Simulation summary

InGa3Al2P6 (space group R3), +1% uniaxial strain along [1-100] by PET-MAD-S 1.6+D3(BJ) (machine-learned potential) -> volume per atom 21.0 Å^3/atom
WMoIrPt (space group Pmm2), uniaxially strained by -2% along [001] by revPBE -> DOS within ~0.2 eV of EF 0.516 states/eV per atom, average vF 5.205 10⁵ m/s
BaYFe4O7 (space group P1) by PBE+U -> calculated E_CBM − E_VBM over the mesh k-points only (may exceed the true Eg, taken as 0 if below 0.1 eV) 1.85 eV
Lu2ScCd9 (space group P-3m1) by PBEsol -> DOS within ~0.4 eV of EF 0.720 states/eV per atom
Be3La2P4 (space group P-6m2) by PET-MAD-S 1.6 (machine-learned potential) -> volume per atom 22.3 Å^3/atom
FeCoSi (space group P-3m1) by PET-OMat-S (machine-learned potential) -> volume per atom 10.9 Å^3/atom
wurtzite CdSe, uniaxially strained by +0.5% along [0001] by PBEsol+D3(BJ) -> lowest optical phonon frequency at Γ (imaginary shown as negative) 25.55 cm^-1
MoSSe (space group P-3m1) by GFN1-xTB (tight binding) (remark: doubtful: it relaxed to a cell whose proportions differ from the given one's by over 8%) -> elastic stiffness coefficient c33 71.77 GPa, elastic stiffness coefficient c44 6.31 GPa, ν (Hill average) 0.296
LiBiO2 (space group R-3m) by PBEsol -> orientationally averaged effective hole mass (harmonic average) 1.179 mₑ
4H-CdI2 by LDA -> volume per atom 33.7 Å^3/atom; vs expt.: CdI2 (P3m1): volume = 35.47 Å³/atom (diffraction)
Mo3VTe8 (space group P-6m2) by rev-vdW-DF2 -> highest spin moment of any atom 0.760 μB
K6TaNbO16 (space group C2) by PBE (remark: doubtful) -> orientationally averaged effective hole mass (harmonic average) 4.342 mₑ
ZnGeO2 (space group C2/m), at 3 GPa by rev-vdW-DF2 -> maximum first-shell bond length around zinc 2.229 Å, volumetric strain -3.583 %
ScAlN2 (space group P4/mmm) by PBE -> volume per atom 10.2 Å^3/atom
Ti2Si3C5 (space group P3m1), uniaxially strained by -1% along [0001] by HSE06 (remark: doubtful: the step to a band edge, which was taken from another method's bands, may not hold here) -> calculated electronic band gap 2.02 eV
rhombohedral Sb2Se3 by PBE+D3(BJ) -> lowest optical phonon frequency at Γ (imaginary shown as negative) 54.69 cm^-1